WC run on Hf-Rh-Co-Al compound HfRhCoAl [P4mm, No. 99], at the lattice parameters of TiRhCoAl finished: D(E) averaged from about 0.2 eV below to about 0.2 eV above E_F = 0.529 states/eV per atom, Fermi-surface average of v_F = 3.503 10⁵ m/s
r2SCAN run on HfZrAlN3 [I4mm] finished: D(E) averaged from about 0.2 eV below to about 0.2 eV above E_F = 0.184 states/eV per atom, isotropically averaged Drude plasma energy = 5.359 eV, ħω_p,ab = 6.455 eV, Drude plasma energy ħω_p along the c axis = 1.675 eV, bulk resistivity × MFP, directional mean = 14.28 10⁻¹⁶ Ω m², basal-plane resistivity scaling figure of merit (ρ_0λ) = 10.03 10⁻¹⁶ Ω m²
PBE run on YNi2B2C (yttrium nickel borocarbide) [I4/mmm, No. 139] finished: D(E) averaged from about 0.2 eV below to about 0.2 eV above E_F = 0.493 states/eV per atom
LDA run on ordered Nb0.75Ta0.25N [P-6m2, No. 187], at the lattice parameters of Nb3VN4 finished: D(E) averaged from about 0.2 eV below to about 0.2 eV above E_F = 0.186 states/eV per atom
PBE run on TiWC (titanium tungsten carbide) [P3m1, No. 156] finished: D(E) averaged from about 0.2 eV below to about 0.2 eV above E_F = 0.323 states/eV per atom, Fermi-surface average of v_F = 2.213 10⁵ m/s
PBEsol run on L12 Cu3Pd [Pm-3m, No. 221] finished: D(E) averaged from about 0.2 eV below to about 0.2 eV above E_F = 0.381 states/eV per atom, isotropically averaged Drude plasma energy = 7.005 eV, bulk resistivity × MFP, directional mean = 8.011 10⁻¹⁶ Ω m²
PBEsol run on B1 zirconium carbide, +1.5% uniaxial deformation along [110] finished: D(E) averaged from about 0.2 eV below to about 0.2 eV above E_F = 0.154 states/eV per atom, Fermi-surface average of v_F = 5.429 10⁵ m/s, isotropically averaged Drude plasma energy = 3.180 eV, bulk resistivity × MFP, directional mean = 31.24 10⁻¹⁶ Ω m², E_strain = 3.533 meV/atom, σ (uniaxial, tension positive) = 5.852 GPa
PBEsol run on HfSnTiN3 [I4mm] finished: D(E) averaged from about 0.2 eV below to about 0.2 eV above E_F = 0.361 states/eV per atom, isotropically averaged Drude plasma energy = 6.125 eV, ħω_p,ab = 7.332 eV, Drude plasma energy ħω_p along the c axis = 2.239 eV, bulk resistivity × MFP, directional mean = 9.470 10⁻¹⁶ Ω m², basal-plane resistivity scaling figure of merit (ρ_0λ) = 6.619 10⁻¹⁶ Ω m²
r2SCAN run on PdCuSnSb (palladium copper tin antimonide) [P3m1, No. 156] finished: D(E) averaged from about 0.2 eV below to about 0.2 eV above E_F = 0.347 states/eV per atom, Fermi-surface average of v_F = 9.449 10⁵ m/s, isotropically averaged Drude plasma energy = 6.937 eV, ħω_p,ab = 7.338 eV, Drude plasma energy ħω_p along the c axis = 6.057 eV, bulk resistivity × MFP, directional mean = 10.61 10⁻¹⁶ Ω m²
PBE run on β1-AlCu3 finished: D(E) averaged from about 0.2 eV below to about 0.2 eV above E_F = 0.263 states/eV per atom, Fermi-surface average of v_F = 11.93 10⁵ m/s
PBEsol run on rock-salt lanthanum monosulfide [Fm-3m, No. 225], under biaxial strain of -2% in the (001) plane finished: D(E) averaged from about 0.2 eV below to about 0.2 eV above E_F = 0.532 states/eV per atom, Fermi-surface average of v_F = 7.284 10⁵ m/s, isotropically averaged Drude plasma energy = 6.016 eV, ħω_p,ab = 6.097 eV, Drude plasma energy ħω_p along the c axis = 5.853 eV, bulk resistivity × MFP, directional mean = 10.83 10⁻¹⁶ Ω m²
r2SCAN run on WIrGe2 (tungsten iridium germanide) [Fm-3m, No. 225] finished: D(E) averaged from about 0.2 eV below to about 0.2 eV above E_F = 0.552 states/eV per atom, Fermi-surface average of v_F = 5.106 10⁵ m/s, Hill shear modulus = 59.92 GPa, VRH-averaged elastic modulus E = 165.3 GPa, elastic stiffness c11 = 384.4 GPa, elastic stiffness c12 = 150.6 GPa
SCAN run on Heusler SnNi2Sc [Fm-3m, No. 225] finished: D(E) averaged from about 0.2 eV below to about 0.2 eV above E_F = 0.587 states/eV per atom, Fermi-surface average of v_F = 3.966 10⁵ m/s
vdW-DF2 run on Mo-Cu compound Mo3Cu [Pm-3m, No. 221] finished: D(E) averaged from about 0.2 eV below to about 0.2 eV above E_F = 0.649 states/eV per atom, Fermi-surface average of v_F = 5.896 10⁵ m/s
LDA run on L21 GaNi2Hf finished: D(E) averaged from about 0.2 eV below to about 0.2 eV above E_F = 0.683 states/eV per atom, Fermi-surface average of v_F = 3.653 10⁵ m/s
PBEsol+SOC run on hcp yttrium [P63/mmc, No. 194] finished: D(E) averaged from about 0.2 eV below to about 0.2 eV above E_F = 1.950 states/eV per atom, Fermi-surface average of v_F = 2.584 10⁵ m/s
rSCAN run on Ti4Mo2CN [P-3m1] finished: D(E) averaged from about 0.2 eV below to about 0.2 eV above E_F = 0.814 states/eV per atom
RPBE run on Al [Fm-3m], -0.5% uniaxial strain along [110] finished: D(E) averaged from about 0.2 eV below to about 0.2 eV above E_F = 0.390 states/eV per atom, Fermi-surface average of v_F = 14.92 10⁵ m/s, isotropically averaged Drude plasma energy = 12.37 eV, bulk resistivity × MFP, directional mean = 5.074 10⁻¹⁶ Ω m², E_strain = 0.218 meV/atom, σ (uniaxial, tension positive) = -0.643 GPa; vs measured: unstrained Al (Fm-3m): plasma energy = 15.3 eV (Drude fit to optical data), product of resistivity and mean free path = 7.6 10⁻¹⁶ Ω m² (single crystal, by Fuchs' model, residual resistivity against thickness)
PBE run on Ta-Ru-Al compound Ta2RuAl5 [P4/mmm, No. 123] finished: D(E) averaged from about 0.2 eV below to about 0.2 eV above E_F = 0.529 states/eV per atom
revPBE run on L12 Ir3Nb finished: D(E) averaged from about 0.2 eV below to about 0.2 eV above E_F = 0.412 states/eV per atom, Fermi-surface average of v_F = 5.898 10⁵ m/s
PBEsol run on B2 ruthenium aluminide, under biaxial strain of +0.8% in the (001) plane finished: D(E) averaged from about 0.2 eV below to about 0.2 eV above E_F = 0.796 states/eV per atom, Fermi-surface average of v_F = 5.541 10⁵ m/s, isotropically averaged Drude plasma energy = 7.847 eV, ħω_p,ab = 7.829 eV, Drude plasma energy ħω_p along the c axis = 7.883 eV, bulk resistivity × MFP, directional mean = 5.519 10⁻¹⁶ Ω m²
r2SCAN run on Nb2CN [P4/mmm, No. 123] finished: D(E) averaged from about 0.2 eV below to about 0.2 eV above E_F = 0.412 states/eV per atom, Fermi-surface average of v_F = 8.462 10⁵ m/s
LDA run on ZrHfGeSi [P4/mmm, No. 123] finished: D(E) averaged from about 0.2 eV below to about 0.2 eV above E_F = 0.239 states/eV per atom, Fermi-surface average of v_F = 4.110 10⁵ m/s
r2SCAN run on CuAu-type IrNb finished: D(E) averaged from about 0.2 eV below to about 0.2 eV above E_F = 0.745 states/eV per atom, Fermi-surface average of v_F = 6.646 10⁵ m/s